CsAgF3 (I4/mcm, #140), neutral Cs vacancy defect, 30-atom cell, chemical potentials of the pure elements
functional: DFT-LDA
remark: doubtful: it includes the strain energy of another functional's geometry
ΔEf: 5.77 eV

LaSeBr (Pnma)
functional: PET-MAD-S 1.6 (machine-learned potential)
formation energy: -2.34 eV/atom

Cd2SeTe (R3m), (11-20) surface, 6.7 Å film
functional: GGA-PBE
remark: doubtful: it includes the strain energy of another functional's geometry
γ_surf: 0.23 J/m2

(010) ZrTiNb2N4 surface (C2/m, #12), 7.8 Å thick film
functional: GGA-PBE
DOS near EF (about ±0.2 eV): 0.574 states/eV per atom

Pd4Te3SeS4 (P1, #1)
functional: PET-OMAD-S+D3(BJ) (machine-learned potential)
remark: doubtful: it relaxed to a cell whose proportions differ from the given one's by over 8%
Debye temperature (elastic): 225.1 K

HfTe5 (Cmcm, #63)
functional: MACE-MPA-0+D3(BJ) (machine-learned potential)
V/N: 32.4 Å3/atom
experimental value: volume = 32.95 Å³/atom (diffraction)

(001) MoGe surface (P2_13, #198), 7.5 Å thick film
functional: GGA-PBE
DOS near EF (about ±0.2 eV): 0.688 states/eV per atom

NbSeSBr2 (Cm)
functional: HSE
remark: doubtful: it includes the strain energy of another functional's geometry
energy of mixing ΔE_mix (reference states: NbSe2Br2 and NbS2Br2, both in space group C2/m): 8.117 meV atom⁻¹